Computed values

We ran rev-vdW-DF2 on Mo1 S2 Se4 Ti2 (P3m1) and found that its volume per atom is 20.0 A^3/atom. When Hf2 Rh1 V1 (P4/mmm) (ordered P4/mmm structure with 33% unlike-atom pairs) is calculated with MACE-MPA-0 (machine-learned potential), the volume per atom is 17.7 A^3/atom. When BaH2Cu3V2O10 (C2/m) is calculated with PET-MAD-S 1.6 (machine-learned potential), the volume per atom is 11.7 A^3/atom. As measured, it has a volume of 11.64 Å³/atom (diffraction). When Ni1 Pd1 Si4 Ti2 (Pm) is calculated with DFT (PBEsol), the volume per atom is 13.8 A^3/atom. When Ga1 O3 Y1 (C2/m) is calculated with MACE-MPA-0 (machine-learned potential), the volume per atom is 13.9 A^3/atom. When CuO (copper monoxide) (P4_2/mmc) (-0.75% (001) biaxial strain) is calculated with MACE-MPA-0 (machine-learned potential), the volume per atom is 11.1 A^3/atom. In experiments on unstrained CuO (C2/c), the volume is 10.11 Å³/atom (diffraction). We ran DFT (PBEsol) on zinc-blende AlAs (F-43m) and found that its volume per atom is 23.0 A^3/atom. In experiments on it, the volume is 22.67 Å³/atom (diffraction). We ran DFT (PBEsol) on Co2PdNiGe4 (Pm) (+1.5% biaxial strain in the (001) plane) and found that its volume per atom is 13.8 A^3/atom. We ran DFT (PBE) on CSi3 (P-4m2) (at 3 GPa) and found that its volume per atom is 14.5 A^3/atom. When Cd1 F6 Ni1 Rb1 (Imma) is calculated with PBE+U, the volume per atom is 15.4 A^3/atom. When FeSi-type cobalt monosilicide is calculated with revPBE, the volume per atom is 11.0 A^3/atom. When Ge2 Ti1 Zr1 (Cmmm) (at 5 GPa) is calculated with DFT (r2SCAN), the volume per atom is 17.0 A^3/atom. We ran r²SCAN+rVV10 on Ca2 F8 Ge1 Sn1 (P4mm) (at 2 GPa) and found that its volume per atom is 13.1 A^3/atom. When Ba2 O6 Ru1 Sn1 (P4/mmm) is calculated with SevenNet-l3i5 (machine-learned potential), the volume per atom is 14.1 A^3/atom. When Cl1 Hg2 I1 (I4mm) is calculated with rev-vdW-DF2, the volume per atom is 32.6 A^3/atom. We ran Stillinger-Weber (force field) on Se1 Te1 Zn2 (R3m) (+1.5% (0001) biaxial strain) and found that its volume per atom is 26.1 A^3/atom. When Cu2 In1 O4 Sc1 (P-3m1) (-1% (0001) biaxial strain) is calculated with DFT (r2SCAN), the volume per atom is 13.0 A^3/atom. When Ga1 In3 Se4 (Cm) is calculated with PET-OMAD-S+D3(BJ) (machine-learned potential), the volume per atom is 26.2 A^3/atom. We ran MACE-MPA-0 (machine-learned potential) on Al1 Fe3 H1 (Pm-3m) (uniaxial strain ε = -2.4% along [110]) and found that its volume per atom is 9.7 A^3/atom. When C1 Ru1 Zr1 (P-62m) is calculated with BLYP, the volume per atom is 13.4 A^3/atom. We ran SevenNet-l3i5+D3(BJ) (machine-learned potential) on SrCaHf2O6 (P4/mmm) and found that its volume per atom is 13.8 A^3/atom. We ran GFN1-xTB (tight binding) on As3 Bi1 Ga4 (Pmm2) and found that its volume per atom is 27.2 A^3/atom. We ran DFT (PBE) on Ag6ZnSi (Pmm2) (+1.5% biaxial strain in the (001) plane) and found that its volume per atom is 17.4 A^3/atom. When coesite (SiO2) (C2/c) (+0.75% biaxial strain in the (001) plane) is calculated with non-SCC DFTB (tight binding), the volume per atom is 11.1 A^3/atom. In the lab, unstrained SiO2 (C2/c) shows a volume of 12.71 Å³/atom (diffraction). When Ba3Sn2 (P43212) (-1% uniaxial strain along [001]) is calculated with MACE-MPA-0 (machine-learned potential), the volume per atom is 39.8 A^3/atom. We ran TPSS on 4H-Ge (P63/mmc) and found that its volume per atom is 23.8 A^3/atom. Experimentally, Ge (Fd-3m) has a volume of 22.64 Å³/atom (298 K, diffraction). When Cs3KAg2As2 (Pm) is calculated with PET-OMat-S (machine-learned potential), the volume per atom is 37.1 A^3/atom. We ran DFT-LDA on double perovskite Cs2CuInBr6 and found that its volume per atom is 28.8 A^3/atom. When Cd5 S6 Zn1 (P3m1) (+0.5% (0001) biaxial strain) is calculated with Stillinger-Weber (force field), the volume per atom is 24.1 A^3/atom. We ran DFT (PBE) on PbFCl-type lanthanum oxide chloride and found that its volume per atom is 19.9 A^3/atom. Experiment gives it a volume of 19.46 Å³/atom (diffraction). When Au2 Cl3 (R-3c) is calculated with DFT-LDA (remark: doubtful), the volume per atom is 21.4 A^3/atom. When Au1 Rb1 Se1 (Cmcm) is calculated with PW91, the volume per atom is 35.3 A^3/atom. When it is measured, the volume is 31.76 Å³/atom (diffraction).